First-principles data

Compound	Space group	Functional	Result	expt.
Fr2KAs	P6_3/mmc, no. 194	hybrid DFT (HSE06)	calculated least direct gap 0.52 eV; calculated band gap with spin-orbit coupling 0.31 eV; calculated least direct gap with spin-orbit coupling 0.40 eV	-
ZnMnP2O7	P21/c	hybrid DFT (HSE06)	calculated least direct gap 5.07 eV	-
Ba2HfO4	Pbam, no. 55	GW (G0W0@r2SCAN)	calculated least direct gap 4.98 eV; quasiparticle weight at valence top 0.77; quasiparticle weight at conduction bottom 0.84; calculated band gap with spin-orbit coupling 4.91 eV; calculated least direct gap with spin-orbit coupling 4.98 eV	-
Cs3MnCl5	I4/mcm, no. 140	hybrid DFT (HSE06)	calculated least direct gap 5.80 eV	-
MgAuF6	R-3	hybrid DFT (HSE06)	calculated least direct gap 2.58 eV; calculated band gap with spin-orbit coupling 2.45 eV	-
C12H32CuF2N4O4	P-1	hybrid DFT (HSE06)	calculated least direct gap 4.84 eV	-
V3Si2O8	Pc	hybrid DFT (HSE06)	calculated least direct gap 1.70 eV	-
RbGdMnTe3	Cmcm, no. 63	hybrid DFT (HSE06)	calculated least direct gap 2.31 eV; calculated band gap with spin-orbit coupling 2.00 eV	-
C10H12N6O	C2/c, no. 15	hybrid DFT (HSE06)	calculated least direct gap 2.58 eV; calculated band gap with spin-orbit coupling 2.58 eV	-
YNi(SO4)(OH)3	Pnma, no. 62	r2SCAN+U	calculated least direct gap 4.43 eV	-
TlAg2IrCl6	R-3	hybrid DFT (HSE06)	calculated least direct gap 3.32 eV; calculated band gap with spin-orbit coupling 3.04 eV; calculated least direct gap with spin-orbit coupling 3.23 eV	-
C15H14N4O6	P-1	hybrid DFT (HSE06)	calculated least direct gap 2.24 eV; calculated band gap with spin-orbit coupling 2.19 eV	-
CdCl2-type CoCl2	-	hybrid DFT (HSE06)	calculated least direct gap 4.25 eV	optical gap 3.35 eV (single crystal, charge-transfer absorption edge)
C19H12O2S	P-1, no. 2	hybrid DFT (HSE06)	calculated least direct gap 1.98 eV; calculated band gap with spin-orbit coupling 1.98 eV	-
C12H8CuN4S2	C2/c	hybrid DFT (HSE06)	calculated least direct gap 3.00 eV	-
K3InPu2S6	C2/m, no. 12	hybrid DFT (HSE06)	calculated least direct gap 2.24 eV	-